| crystal | symmetry | case | theory | remark | result | measured |
|---|---|---|---|---|---|---|
| SnSb2Te4 | R-3m | two-dimensional crystal, thickness of 2 layers | rev-vdW-DF2 | - | E_vac − E_VBM 4.87 eV | - |
| zinc sulfide (ZnS) | R3m | neutral V_Zn defect (site 1 of 4), in the zinc-rich limit, using a cell of 32 atoms | PBEsol | - | formation energy 4.02 eV | - |
| silver chromium disulfide (AgCrS2) | R3m | - | PET-OMat-S (machine-learned potential) | - | volume per atom 18.5 Å^3/atom | volume = 18.11 Å³/atom (diffraction) |
| alpha-cesium chloride(110) surface | Pm-3m | t_film = 17.3 Å | PET-OMAD-S (machine-learned potential) | - | surface energy 0.16 J m-2 | - |
| Ag | Fm-3m | - | SevenNet-l3i5 (machine-learned potential) | - | longitudinal wave velocity of the polycrystalline aggregate 3.508 km s⁻¹; transverse elastic wave velocity in the polycrystal 1.476 km s⁻¹; ΘD (elastic) 189.3 K | longitudinal speed of sound = 3.7 km/s (isotropic material), transverse speed of sound = 1.6 km/s (isotropic), Debye temperature = 227.3 K (compiled low-temperature limit) |
| In2GaAl3P3As3(010) surface | Cm | t_film = 6.1 Å | WC | - | electron affinity (EA) 4.61 eV | - |
| Mg3Cd3Te5S | P31m | - | PET-MAD-S 1.6+D3(BJ) (machine-learned potential) | - | compression modulus 42 GPa | - |
| ilmenite-type LiTaO3 | R-3 | neutral Ta vacancy, 40-atom cell | PBE | doubtful: the moment doesn't fit the electron count, so bands are partly filled on this k-mesh | total spin magnetic moment of the cell 1.928 Bohr magnetons; maximum site-projected spin moment 0.442 Bohr magnetons | - |
| YSeH | P-6m2 | - | PW91 | - | volume per atom 16.7 Å^3/atom | - |
| BiSb3S3Te3 | P1 | neutral Li_i defect, supercell size: 30 atoms | PBE+D3(BJ) | - | maximum host-atom displacement Δr_max 0.379 Å | - |
| Ge3Si2C | Imm2 | neutral V_C defect, supercell size: 30 atoms, reference: pure elements | PET-MAD-S 1.6 (machine-learned potential) | - | formation energy 0.05 eV | - |
| GaAl2BN4 | Aem2 | - | PBEsol+D3 | - | calculated largest gap near EF 2.912 eV; calculated E_gap (HOMO-LUMO) 2.912 eV | - |
| Cr | Im-3m | (001) surface, 7.0 Å film | vdW-DF2 | doubtful | net spin moment 0.75 μB per atom | - |
| In3GaSe3S | Pm | two-dimensional crystal, thickness of 2 layers | PBE+D3(BJ) | doubtful | E_vac − E_VBM 5.48 eV | - |
| LaBiO2I2 | P4mm | - | PBE+D3(BJ) | - | compression modulus 33 GPa | - |
| CsCuCl2Br | Cmcm | - | PET-OMat-S (machine-learned potential) | - | formation enthalpy -1.20 eV/atom | - |
| orthorhombic barium chloride(010) surface | - | t_film = 4.7 Å | r2SCAN | - | average distance from each atom to its closest neighbor 3.045 Å; separation of the film's two opposite outermost atomic planes 3.065 Å; minimum distance between any two atoms 3.044 Å | - |
| GeSi9 | Cm | - | r2SCAN | - | unit-cell parameter a 6.678 Å; lattice parameter b 3.869 Å; lattice constant c 15.90 Å; mass density 2.655 g/cm^3; average distance from each atom to its closest neighbor 2.357 Å; average distance from Ge to its 4 nearest neighbors 2.384 Å | - |
| SrSiN2 | P21/c | (010) surface, 7.3 Å film | PBE | doubtful: it includes the strain energy of another functional's geometry | surface energy 1.46 J m-2 | - |
| Be2LaScO5 | Cc | - | PBE | - | electron effective mass 1.50 m0 | - |
| Sc3Al2N5 | C2/m | - | PBEsol | - | reciprocal of the direction-averaged inverse hole effective mass 0.417 m0; arithmetic mean of the Voigt and Reuss shear moduli 161.6 GPa; Hill-averaged Young's modulus 389.9 GPa | - |
| Mg2SnS3(10-10) surface | P-3m1 | t_film = 6.6 Å | optB86b-vdW | - | electron affinity (EA) 3.71 eV | - |
| Li8PNH2 | I-4 | - | vdW-DF2 | - | volume per atom 12.5 Å^3/atom | - |
| rock-salt hafnium nitride | - | - | PBEsol | - | DOS near EF (about ±0.2 eV) 0.309 states/eV per atom; Fermi velocity averaged over the Fermi surface 10.83 10⁵ m/s | - |